## chalcopyrite magnesium germanium diarsenide, mobile electrons
HSE06+SOC results
peak relaxation-time-normalized power factor at 300 K: 22 ×10¹⁰ W/(m K² s)
peak relaxation-time-normalized power factor at 600 K: 62 ×10¹⁰ W/(m K² s)
peak relaxation-time-normalized power factor at 900 K: 94 ×10¹⁰ W/(m K² s)

## ZnSb2 [P21/c, #14], hole transport
r2SCAN+SOC results
remark: The undoped crystal's own electrons and holes change the coefficient by 10 μV/K or more up to 10¹⁸ per cm³ at 600 K and up to 10¹⁹ at 900 K, and the second set's often at heavier doping and lower temperature too. Those values hang on the gap, and on giving electrons and holes the same relaxation time. r2SCAN usually makes a gap too narrow. HSE06 gives these bands a gap of 0.80 eV
thermopower at 900 K for a doping level of 1e+18 cm⁻³: 96 μV/K
thermopower at 900 K for a doping level of 1e+19 cm⁻³: 315 μV/K
thermopower at 900 K for a doping level of 1e+20 cm⁻³: 185 μV/K
thermopower at 900 K for a doping level of 1e+21 cm⁻³: 54 μV/K

## FeBa3O5 [Pnma, #62]
r2SCAN+U results
energy above hull (E_hull): 22 meV per atom
D_calc: 5.75 g/cm^3

## GaZn2SbO6 [R3, #146]
DFT (r2SCAN) results
n (E ⊥ c): 2.074
refractive index for polarisation parallel to the c-axis: 2.042

## Ag2TeO5 [Cc, #9], at 300 K
DFT (r2SCAN) results
50% thermal conductivity accumulation frequency at 100 nm grain size: 66 cm⁻¹
90% thermal conductivity accumulation frequency at 100 nm grain size: 273 cm⁻¹

## pyrochlore-type scandium pyrosilicate
DFT (r2SCAN) results
average ion-clamped dielectric constant: 4.10
orientationally averaged static dielectric constant ε(0): 20.5
mean polar optical phonon energy: 83 meV
mean phonon frequency: 60 meV

## Hf2InC MAX phase [P63/mmc]
PBEsol+SOC results
resistivity ρ_a at T = 300 K: 9.1 micro-ohm cm
resistivity parallel to c at 300 K: 50 micro-ohm cm
experimental value: resistivity 55 μΩ cm (211 MAX phase, 300 K), resistivity 20 μΩ cm (polycrystal, 295 K)

## In2CaP2 [P63/mmc, #194]
DFT (r2SCAN) results
thermal expansion contribution to the band gap temperature coefficient at 300 K: -0.10 meV/K
implicit (lattice dilation) part of the zero-point bandgap correction: -17 meV
ΔE_g(300 K) from thermal expansion (incl. zero-point): -36 meV

## ZnCa2Sb2 [Cmc21, #36], mobile electrons
HSE06+SOC results
peak relaxation-time-normalized power factor at 300 K: 4.0 ×10¹⁰ W/(m K² s)
peak relaxation-time-normalized power factor at 600 K: 11 ×10¹⁰ W/(m K² s)
peak relaxation-time-normalized power factor at 900 K: 19 ×10¹⁰ W/(m K² s)

## Swarts reagent (SbF3) [Pnma, #62]
r2SCAN+rVV10 results
remark: without LO-TO splitting
highest-frequency Γ mode without LO–TO splitting: 581 cm⁻¹

## Y3Zn11 [Immm]
DFT (r2SCAN) results
average Y vibrational frequency ω_av: 131 cm⁻¹
average Zn vibrational frequency ω_av: 138 cm⁻¹

## Nd3S2Br5 [Pnma]
r2SCAN+rVV10 results
remark: without LO-TO splitting
highest-frequency Γ mode without LO–TO splitting: 312 cm⁻¹

## Ba3Si6O12N2 [P-3, #147]
DFT (r2SCAN) results
average linear thermal expansion coefficient at 100 K: 6.1 ppm/°C
average linear thermal expansion coefficient at 200 K: 8.2 ppm/°C
average linear thermal expansion coefficient at 300 K: 9.1 ppm/°C
average linear thermal expansion coefficient at 400 K: 9.7 ppm/°C
average linear thermal expansion coefficient at 500 K: 10.1 ppm/°C
average linear thermal expansion coefficient at 700 K: 10.5 ppm/°C

## GaCd2AgSe4 [I-42m, #121]
HSE06+SOC results
n_i at 900 K: 4.3e+15 cm⁻³

## niobium hemicarbide (Nb2C) [Pnma, #62]
DFT (r2SCAN) results
1D u_rms(Nb) at 0 K: 0.031 Å
1D u_rms(C) at 0 K: 0.051 Å

## lanthanum magnesium borate (LaMgB5O10) [P21/c, #14]
DFT (r2SCAN) results
static dielectric constant κ: 9

## β-BiKP2Se6
r2SCAN+rVV10 and r2SCAN results
remark: signs depend on the cell's orientation
piezoelectric modulus d34: -4.5 pC/N
piezoelectric modulus d36: -12.6 pC/N

## ordered CuGaTe0.5Se1.5 [C2, #5], hole transport
r2SCAN+SOC results
remark: The undoped crystal's own electrons and holes change the coefficient by 10 μV/K or more up to 10¹⁸ per cm³ at 600 K and up to 10¹⁹ at 900 K, and the second set's often at heavier doping and lower temperature too. Those values, of which some even have their sign reversed, hang on the gap, and on giving electrons and holes the same relaxation time. r2SCAN usually makes a gap too narrow. HSE06 gives these bands a gap of 1.22 eV
thermopower at 600 K for a doping level of 1e+18 cm⁻³: 557 μV/K
thermopower at 600 K for a doping level of 1e+19 cm⁻³: 412 μV/K
thermopower at 600 K for a doping level of 1e+20 cm⁻³: 234 μV/K
thermopower at 600 K for a doping level of 1e+21 cm⁻³: 110 μV/K

## YbNaSiO4 [Pnma, #62], at 300 K
DFT (r2SCAN) results
cutoff frequency for 50% of the phonon heat transport: 58 cm⁻¹
cutoff frequency for 90% of the phonon heat transport: 143 cm⁻¹

## ZrCr2SbO8 [Cmmm, #65]
r2SCAN+U results
remark: has imaginary modes
lowest phonon frequency ω_min (imaginary shown as negative): -207 cm⁻¹

## Cu2CdGeSe2S2 [Fmm2], at 300 K
DFT (r2SCAN) results
lattice thermal conductivity: 3.9 W/mK
isotopically pure lattice thermal conductivity: 3.9 W/mK
κ_L at 100 nm grain size: 1.8 W/mK
phonon thermal diffusivity D_ph: 2.1 mm²/s
volumetric heat capacity at constant volume: 1.81 MJ/(m³ K)
anharmonic phonon linewidth as a percentage of phonon frequency (weighted by heat capacity): 3.0

## V5O12 [C2, #5]
r2SCAN+U and HSE06 results
elastic stiffness constant C44: 24.6 GPa
elastic stiffness constant C55: 24.6 GPa
elastic stiffness constant C66: 39.0 GPa
elastic stiffness constant C15: -4.6 GPa
elastic stiffness constant C25: 2.4 GPa
elastic stiffness constant C35: -2.4 GPa

## Sr2CdTeO6 [P21/c], electrons
r2SCAN+SOC results
thermopower at 600 K for a doping level of 1e+18 cm⁻³: -470 μV/K
thermopower at 600 K for a doping level of 1e+19 cm⁻³: -276 μV/K
thermopower at 600 K for a doping level of 1e+20 cm⁻³: -108 μV/K

## C7H6CuN4 [Cmcm, #63]
r2SCAN+rVV10 results
mean force-constant self-term for Cu: 243 N/m
mean force-constant self-term for C: 798 N/m
mean force-constant self-term for N: 634 N/m
mean force-constant self-term for H: 225 N/m

## NbTiLaO6 [C2, #5]
DFT (r2SCAN) results
remark: without LO-TO splitting
highest-frequency Γ mode without LO–TO splitting: 753 cm⁻¹

## TiEu2O5 [Pnma, #62], at 300 K
DFT (r2SCAN) results
lattice thermal conductivity along the a axis: 4.8 W/mK
κ_L,b: 9.4 W/mK
κ_L,c: 4.0 W/mK

## ordered CdSnSb0.5P1.5 [C2, #5], hole transport
HSE06+SOC results
thermopower at 900 K for a doping level of 1e+18 cm⁻³: 568 μV/K
thermopower at 900 K for a doping level of 1e+19 cm⁻³: 446 μV/K
thermopower at 900 K for a doping level of 1e+20 cm⁻³: 261 μV/K
thermopower at 900 K for a doping level of 1e+21 cm⁻³: 117 μV/K

## Hf2ZrN4 [Cmcm]
HSE06+SOC results
σ_aa/τ at zero doping and T = 600 K: 0.0065 ×10¹⁸ per Ω m s
σ_aa/τ at zero doping and T = 900 K: 0.12 ×10¹⁸ per Ω m s
intrinsic b-axis conductivity per unit relaxation time (σ_b/τ) at T = 600 K: 0.0034 ×10¹⁸ per Ω m s
intrinsic b-axis conductivity per unit relaxation time (σ_b/τ) at T = 900 K: 0.063 ×10¹⁸ per Ω m s
ratio of c-axis electrical conductivity to relaxation time at 600 K without doping: 0.0078 ×10¹⁸ per Ω m s
ratio of c-axis electrical conductivity to relaxation time at 900 K without doping: 0.14 ×10¹⁸ per Ω m s

## germanous oxide (GeO) [Pca21, #29], at 600 K
r2SCAN+rVV10 results
median phonon mean free path for heat conduction: 39 nm
median group speed of heat-conducting phonon modes: 2.3 km s⁻¹
median phonon lifetime (heat-carrying modes): 15 ps

## BaBi2F12 [P-1], electrons
HSE06+SOC results
peak relaxation-time-normalized power factor at 300 K: 3.8 ×10¹⁰ W/(m K² s)
peak relaxation-time-normalized power factor at 600 K: 9.4 ×10¹⁰ W/(m K² s)
peak relaxation-time-normalized power factor at 900 K: 14 ×10¹⁰ W/(m K² s)

## CsTe2O6 [R-3m, #166], at 600 K
DFT (r2SCAN) results
intragranular κ_lat along the a axis (grain size 100 nm): 1.4 W/mK
lattice thermal conductivity κ_L of an individual 100 nm crystallite along the b axis: 1.4 W/mK
intragranular κ_lat along the c axis (grain size 100 nm): 1.3 W/mK

## KNbO3 [Amm2]
DFT (r2SCAN) results
average ion-clamped dielectric constant: 4.89
experimental value: electronic permittivity 4.69